Calculated properties

Compound, Symmetry, Case, Theory, Remark, Result, experiment
NiAlCl6, C2/m, -, optPBE-vdW, -, calculated band gap 0.00 eV, -
PtS2, P-3m1, on the lattice of NiS2, rev-vdW-DF2, -, elastic constant C33 113.9 GPa; elastic constant C44 107.2 GPa; Poisson's ratio (Hill average) 0.269, -
Hg4SSeTe2, I-4, -, Stillinger-Weber (force field), -, elastic constant C44 20.04 GPa; Poisson's ratio (Hill average) 0.347; longitudinal speed of sound in a polycrystal 2.974 km/s; transverse speed of sound in a polycrystal 1.439 km/s; elastic Debye temperature 155.1 K, -
BaLa5Se8, I-4, -, SevenNet-0 (machine-learned potential), -, bulk modulus 60 GPa, -
La3FeAl2O9, Cmmm, "+1.6% uniaxial strain along [010], other dimensions held", AM05, -, calculated band gap 0.00 eV, -
Pb3ZnSe2Te2, Cmmm, -, DFT-PBEsol, -, formation energy -0.36 eV per atom, -
CuAu3, Pmmn, "biaxial ε_∥ = -0.8%, (001) plane", DFT-PBEsol, -, "density of states within about 0.2 eV of the Fermi level 0.303 states/eV per atom; energy relative to the unstrained cell 1.321 meV/atom; mean in-plane stress, positive in tension -1.746 GPa", -
NiCo2Fe5, R3m, -, MEAM (force field), -, shear modulus (Hill average) 71.15 GPa; Young's modulus (Hill average) 190.2 GPa; elastic constant C11 329.1 GPa; elastic constant C12 141.0 GPa; elastic constant C13 107.4 GPa; elastic constant C33 378.8 GPa, -
CoCu, Pm-3m, at 10 GPa, SCAN+rVV10, -, density of states within about 0.2 eV of the Fermi level 0.795 states/eV per atom; mean Fermi velocity 3.959 10⁵ m/s; spin polarisation near the Fermi level -63.14 %; largest spin moment on one atom 1.764 μB, -
Kr, Im-3m, -, DFT (LDA), doubtful: it includes the strain energy of another functional's geometry, energy relative to the fcc structure 4.65 meV/atom, -
Zn4Ru4MgLi3, Cm, -, hybrid DFT (HSE06), -, calculated band gap 0.00 eV, -
ordered GeS0.6Se0.4, Immm, -, DFT-PBEsol, -, formation energy -0.26 eV per atom, -
rhombohedral graphite (C), R-3m, -1.2% uniaxial strain along [1-100], DFT (LDA), "doubtful: the cells may differ in a second way, such as a distortion that only some of them made, so their differences needn't come from the stated change", volume 8.3 Å³ per atom, unstrained C (R-3m): volume = 8.74 Å³/atom (diffraction)
Sn3SeTe2, C2/c, -1.6% biaxial strain in the (001) plane, SOGGA, -, "energy relative to the unstrained cell 3.119 meV/atom; mean in-plane stress, positive in tension -1.028 GPa", -
Fe2CoMn3, P2/m, at 8 GPa, MEAM (force field), -, volume 11.4 Å³ per atom, -
V4GaC2As, P-6m2, -, DFT-PBEsol, -, volume 11.6 Å³ per atom, -
Cu2Fe3Ir3, Cmmm, "biaxial ε_∥ = -1.2%, (001) plane", DFT-PBEsol, -, net magnetic moment 1.10 μB per atom, -
Nb3TeS5, P31m, -, rev-vdW-DF2, -, volume 20.3 Å³ per atom, -
MgLa2BaS5, I4/mcm, [110] axis strained uniaxially by +1%, DFT (r2SCAN), -, mean electron effective mass 0.54 electron masses, -
Ti5As3, P63/mcm, -, SOGGA, -, volume 15.3 Å³ per atom, -
Rh2CdSe4, C2/m, -, hybrid DFT (HSE06), -, calculated band gap 0.57 eV, -
CdCa2SeO6, Fm-3m, -, BEEF-vdW, -, lowest optical phonon at the zone centre (negative if imaginary) -234.0 cm⁻¹, -
zirconium germanate (ZrGeO4), Pmmm, -, rigid-ion Morse (force field), -, lowest optical phonon at the zone centre (negative if imaginary) -97.26 cm⁻¹, -
Fe3Mn, P6_3/mmc, -, OFR2, -, calculated band gap 0.00 eV, -
Au2V, Cmcm, "biaxial ε_∥ = +3.6%, (010) plane", DFT (r2SCAN), -, net magnetic moment 0.00 μB per atom, -
Zn3SiSe2F6, P-3m1, same cell size and shape as Zn3SiS2F6, r2SCAN+D3(BJ), -, calculated smallest direct gap 3.561 eV, -
NiPtRhOs, Pmmm, same cell size and shape as FeRhPtNi, DFT-PBEsol, -, mean distance to the nearest neighbour 2.597 Å; mean distance from the Os site to its 12 nearest neighbours 2.632 Å, -
OsKOBr4, C2/m, -, vdW-DF-cx, -, calculated band gap 0.00 eV, -
Be2C3, Pnnm, -, RPA@r2SCAN, -, formation energy 0.26 eV per atom, -
B2PSb, I-42d, -, DFT (r2SCAN), -, elastic Debye temperature 674.9 K, -
Mn2Rh3Ge, P-3m1, at 6 GPa, SevenNet-0 (machine-learned potential), -, volume 13.6 Å³ per atom, -
Hg2SnPbSe4, R3m, -, PET-OMat-S (machine-learned potential), -, lowest optical phonon at the zone centre (negative if imaginary) -49.45 cm⁻¹, -